Calculated properties

compound, symmetry, case, method, remark, result, expt.
AlB2-type ScB2, P6/mmm, -, GGA-PBEsol, -, compression modulus 200 GPa, "bulk modulus = 196 GPa (powder, high-pressure X-ray diffraction)"
NaCl-type hafnium carbide, -, 8 GPa, r²SCAN, without LO-TO splitting, maximum zone-center phonon frequency (no LO-TO splitting) 448 cm⁻¹, -
cubic cesium silver antimony bromide, -, -, GGA-PBEsol, -, average volume per atom 34.0 Å^3/atom, -
VWSi4, Cmmm, -, GGA-PBEsol, -, vL (polycrystal) 7.660 km s⁻¹; polycrystalline transverse sound velocity 4.780 km s⁻¹; Debye temperature (elastic) 667.2 K, -
baddeleyite (zirconium dioxide), -, 3 GPa, GGA-PBE, -, effective mass of electrons 1.46 m_e, -
rock-salt KBr, Fm-3m, -, GGA-PBEsol, -, mass density 2.804 g cm⁻³; average nearest-neighbor distance 3.278 angstrom; a-axis lattice constant 6.556 angstrom; average distance from the Br site to its 6 nearest neighbors 3.278 angstrom, "density = 2.747 g/cm³ (rock salt, single crystal, 300 K, X-ray density), a = 6.58 Å (rock-salt, powder X-ray diffraction)"
In2GaN3, Immm, -, r²SCAN, without LO-TO splitting, maximum zone-center phonon frequency (no LO-TO splitting) 560 cm⁻¹, -
In, I4/mmm, at 4 GPa, GGA-PBEsol, -, mass density 8.028 g cm⁻³; (V − V0)/V0 -7.120 %, "In (distorted fcc, I4/mmm) at ambient pressure: density = 7.3 g/cm³"
L12 scandium trialuminide, Pm-3m, -, PET-OMAD-S (machine-learned potential), -, average volume per atom 16.9 Å^3/atom, -
rutile tin dioxide, P4_2/mnm, -, GGA-PBEsol, -, "lowest ω_opt(Γ) (< 0 if imaginary) 103.1 cm⁻¹; κl,avg (300 K) 37.74 W/mK; lattice thermal conductivity perpendicular to the c axis at 300 K 31.85 W/mK; c-axis lattice thermal conductivity at 300 K 49.52 W/mK; average lattice thermal conductivity of the isotopically pure crystal at 300 K 39.77 W/mK", "thermal conductivity = 30.3 W/(m K) (ceramic, 311 K, 98% SnO2, bulk density 6.62 g/cm3), thermal conductivity = 55 W/(m K) (rutile, in the basal plane), thermal conductivity = 51.4 W/(m K) (tetragonal, single crystal, along c, 298 K, laser flash)"
CaAl2Si2-type BaMg2As2, -, -, GGA-PBEsol, -, "lowest ω_opt(Γ) (< 0 if imaginary) 91.52 cm⁻¹; κl,avg (300 K) 5.737 W/mK; lattice thermal conductivity perpendicular to the c axis at 300 K 6.102 W/mK; c-axis lattice thermal conductivity at 300 K 5.007 W/mK; average lattice thermal conductivity of the isotopically pure crystal at 300 K 5.808 W/mK", -
ScAlN2, P3m1, -, WC, -, calculated bandgap energy 3.22 eV, -
rutile GeO2, P42/mnm, started as rutile, GGA-PBEsol, -, elastic modulus C33 534.5 GPa; elastic modulus C44 141.0 GPa; polycrystalline Poisson's ratio ν (Hill average) 0.260; vL (polycrystal) 8.113 km s⁻¹; polycrystalline transverse sound velocity 4.623 km s⁻¹; Debye temperature (elastic) 723.8 K, "C33 = 599.4 GPa (rutile structure, 298 K), C44 = 161.5 GPa (single crystal, ultrasonics), Poisson's ratio = 0.26 (tetragonal), longitudinal speed of sound = 8.56 km/s (rutile, 293 K, Hill average of single-crystal elastic constants, ultrasonic pulse), transverse speed of sound = 4.9 km/s (rutile, 298 K), Debye temperature = 773.3 K (rutile, 293 K, from elastic constants, Hill average of single-crystal elastic constants, ultrasonic pulse)"
V3NbN4, Pm-3m, -, GGA-PBE, -, average volume per atom 9.3 Å^3/atom, -
IrAu, Pm-3m, -, GGA-PBEsol, without LO-TO splitting, maximum zone-center phonon frequency (no LO-TO splitting) 179 cm⁻¹, -
MgZn2SeTe2, I-4m2, -, GGA-PBEsol, -, Debye temperature (elastic) 216.0 K, -
hexagonal tungsten carbide, -, 7.5 GPa, LDA, -, calculated bandgap energy 0.00 eV, "WC (P-6m2) at ambient pressure: band gap = 0 eV (a metal, no gap)"
TlYS2, R-3m, -, PET-OMAD-S (machine-learned potential), -, compression modulus 50 GPa, -
BeZn2S3, P3m1, ε_biax = +3% in the (10-10) plane, PET-OMat-S+D3(BJ) (machine-learned potential), -, "κl,avg (300 K) 15.46 W/mK; lattice thermal conductivity perpendicular to the c axis at 300 K 16.48 W/mK; c-axis lattice thermal conductivity at 300 K 13.40 W/mK; average lattice thermal conductivity of the isotopically pure crystal at 300 K 16.34 W/mK", -
L12 PtCu3, -, -, PET-OMAD-S (machine-learned potential), -, average volume per atom 12.3 Å^3/atom, -
InAl2NAs2, I-4m2, -, GGA-PBEsol, without LO-TO splitting, maximum zone-center phonon frequency (no LO-TO splitting) 434 cm⁻¹, -
antifluorite Mg2Sn, Fm-3m, -, MACE-MPA-0 (machine-learned potential), -, lowest ω_opt(Γ) (< 0 if imaginary) 190.2 cm⁻¹, -
TaHfC2, P-3m1, -, PET-OMAD-S (machine-learned potential), -, average volume per atom 12.1 Å^3/atom, -
InGaN2, R-3m, "-3% biaxial strain in the (0001) plane, other dimensions held", HSE06@PBE, -, calculated bandgap energy 1.99 eV, "In0.5Ga0.5N (alloy, wurtzite, P63mc): band gap = 1.75 eV (film, 295 K, optical absorption)"